{"formula": "SnPbO₂", "sg": "P4mm, tetragonal", "xc": "r²SCAN with the gap of HSE06, with independent particles", "extinction coefficient k of the film at 248 nm": 1.75, "Re(ñ) of the film at 248 nm": 2.56}
{"formula": "Hf₃Lu₄O₁₂", "sg": "P1̄, triclinic", "xc": "PBE0", "optical dielectric constant": 3.91, "lowest zone-center optical phonon frequency [1/cm]": 69, "max. Gamma-point phonon frequency (incl. LO/TO splitting) [1/cm]": 747}
{"formula": "wurtzite-derived zinc titanium nitride", "xc": "r²SCAN, at 0 K, by one route", "P_sp [μC/cm2]": 123.1}
{"formula": "LiInO₂ (lithium indium oxide)", "sg": "Pna2₁, orthorhombic", "xc": "r2SCAN", "optical dielectric constant": 3.69, "lowest zone-center optical phonon frequency [1/cm]": 79, "max. Gamma-point phonon frequency (incl. LO/TO splitting) [1/cm]": 677, "mean polar phonon frequency [1/cm]": 326}
{"formula": "Nb₅C₄N", "sg": "P6̄m2, hexagonal", "xc": "r2SCAN", "compression modulus [GPa]": 313}
{"formula": "Sc5MoTcC7", "sg": "Amm2", "xc": "r²SCAN with the coupling to phonons", "r2SCAN Sommerfeld coefficient [mJ/(mol K²)]": 10.77}
{"formula": "CuO (cupric oxide)", "sg": "P2/m, monoclinic", "xc": "r²SCAN+U", "formation energy [eV per atom]": -0.81, "lab value": "CuO (C2/c): formation enthalpy -157 kJ/mol, or -0.814 eV/atom (298 K)"}
{"formula": "AlAsO₃ (aluminum arsenite)", "sg": "R3̄, rhombohedral", "xc": "r2SCAN", "compression modulus [GPa]": 43}
{"formula": "BaLaScZrO6", "sg": "P21", "xc": "r2SCAN", "formation energy [eV per atom]": -3.69}
{"formula": "PtGeSe", "sg": "Pca2₁, orthorhombic", "xc": "r²SCAN+rVV10", "magnetic moment per atom [μB/atom]": 0.00}
{"formula": "SrCaHgGe", "sg": "P4/nmm", "case": "(101) surface", "xc": "r2SCAN", "ionization energy [eV]": 2.90}
{"formula": "Ag2In2Te3Se", "sg": "C2", "xc": "perturbation theory (r²SCAN)", "electronic relative permittivity ε_el provided to AMSET": 9.5}
{"formula": "ZnSe (zinc selenide)", "sg": "P4₂/mnm, tetragonal", "case": "temperature: 300", "xc": "Boltzmann equation in PET-MAD, on a structure that the potential relaxed and DFT didn't", "direction-averaged lattice thermal conductivity at 300 K from the phonon BTE with a machine-learning interatomic potential [W m⁻¹ K⁻¹]": 7.76, "κ_ph at 300 K along the most thermally conductive direction, from the BTE using a machine learning potential (MLP) [W m⁻¹ K⁻¹]": 9.90, "min. principal κ_L (300 K, BTE, MLIP) [W m⁻¹ K⁻¹]": 6.70, "lattice thermal conductivity anisotropy ratio κ_max/κ_min at 300 K (BTE, machine-learned potential)": 1.48, "κ_L,avg (300 K, isotopically pure, BTE, MLIP) [W m⁻¹ K⁻¹]": 7.99, "mode-averaged relative phonon linewidth ⟨Γ/ω⟩ (MLFF + BTE, 300 K) [%]": 2.13, "lab value": "ZnSe (F-43m): thermal conductivity 19 W/(m K) (300 K)"}
{"formula": "In5Ge5Si5AsP4", "sg": "Pmn21", "xc": "r²SCAN+rVV10", "compression modulus [GPa]": 74}
{"formula": "Nb₂ON₂F", "sg": "Cmmm, orthorhombic", "xc": "PBEsol", "shear modulus [GPa]": 136, "Young's modulus of elasticity [GPa]": 347}
{"formula": "SrCs₄O₃", "sg": "Pbca, orthorhombic", "xc": "HSE06", "calculated smallest valence-to-conduction band separation at the same k-point [eV]": 2.07}
{"formula": "Hf3Au4Sn4", "sg": "I-42m", "xc": "Meep, on r²SCAN with the gap of HSE06", "dense L/S contrast of the mask [%]": 93.3, "best focus (BF) difference between two pitches on the photomask [nm]": 10.8}
{"formula": "Ni₃CaO₇", "sg": "R3̄, rhombohedral", "case": "temperature: 300", "xc": "Boltzmann equation in r²SCAN+U", "r2SCAN+U direction-averaged lattice thermal conductivity κ_L at 300 K [W m⁻¹ K⁻¹]": 18.2, "lattice thermal conductivity along the least conductive direction at 300 K (BTE, r2SCAN+U) [W m⁻¹ K⁻¹]": 6.01, "lattice thermal conductivity anisotropy κ_max/κ_min at 300 K (r2SCAN+U, BTE)": 4.03, "mean fractional linewidth ⟨Γ/ω⟩ at T = 300 K from the r2SCAN+U phonon Boltzmann equation [%]": 0.49, "proportion of κ_lat due to intermode phonon tunnelling at 300 K (Boltzmann transport, r²SCAN+U) [%]": 2.02}
{"formula": "MgTe (magnesium telluride)", "sg": "R3̄m, rhombohedral", "xc": "r2SCAN", "calculated smallest valence-to-conduction band separation at the same k-point [eV]": 2.33, "lab value": "MgTe (F-43m): band gap 3.6 eV"}
{"formula": "Tl₂TeCl₆", "sg": "Fm3̄m, cubic", "xc": "r²SCAN+rVV10", "formation energy [eV per atom]": -1.03}
{"formula": "Ti₁₀Co₂N₅I₃", "sg": "P4̄m2, tetragonal", "case": "wavelength: 555, thickness: 200", "xc": "PBEsol", "b* component in CIE L*a*b* color space": 1, "chroma": 15, "solar absorptance of a flat surface [%]": 49, "luminous transmittance in daylight (200 nm film) [%]": 0.00, "hyperbolic window width ΔE [eV]": 0.00, "reflectance difference between polarizations at 555 nm [points]": 6}
{"formula": "Ga₇InLi₈Te₁₆", "sg": "P1, triclinic", "xc": "r²SCAN+rVV10", "formation energy [eV per atom]": -0.71}
{"formula": "Na₃HTe", "sg": "P6₃/mmc, hexagonal", "xc": "r2SCAN", "formation energy [eV per atom]": -0.78}
{"formula": "Co₂Fe₃", "sg": "I4/mmm, tetragonal", "xc": "G₀W₀@PBEsol", "electron lifetime at 2 eV (G0W0 on PBEsol) [fs]": 2.9, "electron IMFP at 2 eV from PBEsol-based G0W0 [nm]": 1.2, "electron IMFP at 5 eV from PBEsol-based G0W0 [nm]": 1.1, "hole lifetime at 2 eV (G0W0 on PBEsol) [fs]": 5.6, "hot-hole inelastic scattering length at 2 eV by G0W0 starting from PBEsol [nm]": 0.9, "ratio of majority-spin to minority-spin electron inelastic mean free paths at 2 eV (G0W0 on PBEsol)": 24.7}
{"formula": "HfB2O5", "sg": "P21/c", "case": "temperature: 300", "xc": "Boltzmann equation in r²SCAN", "isotropic average of the lattice thermal conductivity tensor at 300 K (Boltzmann transport, r2SCAN meta-GGA) [W m⁻¹ K⁻¹]": 13.15, "smallest principal value of the lattice thermal conductivity tensor at 300 K from the Boltzmann transport equation with r²SCAN [W m⁻¹ K⁻¹]": 11.83, "κ_ph anisotropy ratio (max/min, 300 K, r2SCAN-BTE)": 1.33, "average frequency-normalised phonon linewidth at 300 K (Boltzmann transport, r2SCAN) [%]": 0.87, "wave-like tunneling fraction of the lattice thermal conductivity at 300 K from the Boltzmann transport equation with r2SCAN [%]": 3.53}
{"formula": "Ga₇InN₈", "sg": "Cm, monoclinic", "xc": "r²SCANh", "remark": "without LO-TO splitting", "highest Γ-point phonon frequency [1/cm]": 709}
{"formula": "Hf₄Te₃Se₅", "sg": "Pm, monoclinic", "case": "temperature: 300, bands: hse06", "xc": "derived from Boltzmann transport at a constant relaxation time (r²SCAN's bands fitted to HSE06's, with spin-orbit coupling), and from Boltzmann transport with scattering in proportion to the density of states (r²SCAN's bands fitted to HSE06's, with spin-orbit coupling)", "zero-doping Seebeck coefficient α at 300 K on which the constant-τ and τ⁻¹ ∝ DOS models agree [uV/K]": 183}
{"formula": "Tl3TaS2", "sg": "P-6m2", "xc": "r²SCAN+rVV10", "middle principal plasma frequency normalised by the highest": 1, "solar absorptance of a flat surface [%]": 34, "luminous transmittance in daylight (10 nm film) [%]": 39, "negative of the ratio of the real to the imaginary part of the permittivity at 633 nm": 0.67, "reflectance R at λ = 633 nm [%]": 65, "reflectance difference between polarizations at 633 nm [points]": 14}
{"formula": "MgAl2SiN4", "sg": "Pc", "xc": "r2SCAN", "electronic contribution to the dielectric constant from r2SCAN": 4.15}
{"formula": "Bi2SnS4", "sg": "Pnma", "case": "wavelength: 193", "xc": "HSE06 with independent particles", "absorption coefficient α at λ = 193 nm from the HSE06 band structure [per μm]": 144.59, "independent-particle optical dielectric constant from the HSE06 band structure": 10.64}
{"formula": "Au₂Na₃", "sg": "P4₂/mnm, tetragonal", "xc": "r2SCAN", "magnetic moment per atom [μB/atom]": 0.00}
{"formula": "ZnF2", "sg": "Pa-3", "case": "temperature: 300", "xc": "Boltzmann equation in PET-MAD, on a structure that the potential relaxed and DFT didn't", "direction-averaged lattice thermal conductivity at 300 K from the phonon BTE with a machine-learning interatomic potential [W m⁻¹ K⁻¹]": 4.65, "κ_ph at 300 K along the most thermally conductive direction, from the BTE using a machine learning potential (MLP) [W m⁻¹ K⁻¹]": 4.65, "min. principal κ_L (300 K, BTE, MLIP) [W m⁻¹ K⁻¹]": 4.65, "lattice thermal conductivity anisotropy ratio κ_max/κ_min at 300 K (BTE, machine-learned potential)": 1.00, "κ_L,avg (300 K, isotopically pure, BTE, MLIP) [W m⁻¹ K⁻¹]": 4.69, "mode-averaged relative phonon linewidth ⟨Γ/ω⟩ (MLFF + BTE, 300 K) [%]": 4.15}